When a (0001) film of Co (about 10 Å thick, with Rh for the outermost Co) is calculated with HISS, the net magnetization is 1.34 μB/atom.
When a (10-10)-oriented film of Y3MgN (~8 Å slab cut parallel to {211} of the cubic parent structure, with Sc occupying the outermost Y sites) is calculated with HSE06 hybrid DFT (remark: doubtful: this k-mesh is coarse for a metal), the workfunction is 3.01 eV.
We ran r2SCAN meta-GGA on In2HfCl2Br4 (space group C2/m) and found that its theoretical minimum direct band gap is 3.143 eV.
When a 2D sheet of PoHgSe2 (space group C2/m) (2 layers thick) is calculated with revTPSS, the IP is 4.83 eV.
We ran r2SCAN meta-GGA on Li substituting for In in rock-salt InSe (space group Fm-3m) (1 in 16) and found that its ΔE_sub is -1.72 eV.
When the (001) surface plane of InRuO4 (space group P2/c) (7.8-Å-thick slab) is calculated with HSE06 hybrid DFT (remark: not the ground state), the IP is 6.66 eV.
When the (110) surface of NbRhAl2 (space group P4/mmm) (8.3 Å film) is calculated with PET-OMAD-S (machine-learned potential), the E_surf is 1.86 J/m2.
When the As_Ge defect (site 3 of 5) in Ge5Si2C (space group Pm) (1 out of 20) is calculated with r2SCAN+SOC (remark: doubtful: a missing or small moment may come from starting with too little spin, or none), the DOS within ~0.4 eV of E_F is 0.148 states/eV per atom.
When Y3LaO6 (space group Cm) is calculated with DFT (PBEsol), the ρ_calc is 5.973 g/cc, the mean nearest-neighbour distance is 2.252 Å, the cell parameter a is 13.30 Å, the length of lattice vector b is 3.670 Å, the c-axis lattice parameter is 6.501 Å and the ∠(a, c) of the conventional cell is 118.5 degrees.
When the (101) surface plane of SnInHf4 (space group P4/mcc) (4.3-Å-thick slab) is calculated with r2SCAN meta-GGA, the E_surf is 1.55 J/m2.
When the (010) surface of SbAlTe3 (space group P21/m) (4.0 Å film) is calculated with HSE12s, the IP is 5.92 eV.
When a 2D sheet of SnInSe3 (space group P-31m) (2 layers thick) is calculated with rVV10, the cleaving energy is 0.33 J/m2.
When the (10-10) surface of WCoGe (space group P-62m) (5.2 Å film) is calculated with HSE06 hybrid DFT, the net magnetization is 0.80 μB/atom.
When the Cd_Sb defect in trigonal Cs3Sb2Cl9 (space group P-3m1) (25% Cd-doped) is calculated with DD-r2SCANH (remark: doubtful), the theoretical largest spacing between adjacent energy levels near the Fermi level is 3.019 eV and the total magnetization of the cell is 1 μ_B. Measurements on undoped Cs3Sb2Cl9 (P-3m1) find an optical gap of 2.86 eV (295 K, UV-vis absorption).
When Ni2Ca5Sr3S12 (space group R32) is calculated with optPBE-vdW, the theoretical band gap is 0.45 eV.
We ran r2SCAN meta-GGA on Os2RuP12 (space group P-1) and found that its atomic volume is 15.6 Å³/atom.
When the (010) surface plane of NiIrY2 (space group Amm2) (5.8-Å-thick slab) is calculated with HSE06 hybrid DFT, the DOS within ~0.2 eV of E_F is 0.612 states/eV per atom.
When the Au_Ag defect in 3R-AlAgO2 (1 out of 7) is calculated with mBEEF (remark: doubtful: it includes the strain energy of another functional's geometry), the ΔE_sub is 0.18 eV.
We ran PET-OMat-S (machine-learned potential) on AlTi4SiC2 (space group P-6m2) and found that its atomic volume is 13.5 Å³/atom.
When Te3As4 (space group R-3m) is calculated with r2SCAN+D3(BJ), the cell parameter a is 3.984 Å and the c-axis lattice parameter is 39.17 Å.
When Ir2Ti (space group Cmmm) is calculated with DFT-LDA (remark: doubtful: it includes the strain energy of another functional's geometry), the enthalpy of formation is -0.79 eV/atom.
We ran PBEsol+D3(BJ) on the (100) surface plane of Ca2GeP2 (space group Cmc21) (3.8-Å-thick slab) (remark: doubtful: it includes the strain energy of another functional's geometry) and found that its E_surf is 0.92 J/m2.
When TiS2 (space group R3m) is calculated with rev-vdW-DF2, the theoretical band gap is 0.00 eV. Experimentally, TiS2 (P-3m1) has a band gap of 0.2 eV (approximate, degenerate semiconductor).
We ran HSE12s on the (101) surface plane of Pt3Mg5 (space group I4/mcm) (11.7-Å-thick slab) (remark: doubtful: it includes the strain energy of another functional's geometry) and found that its E_surf is 1.06 J/m2.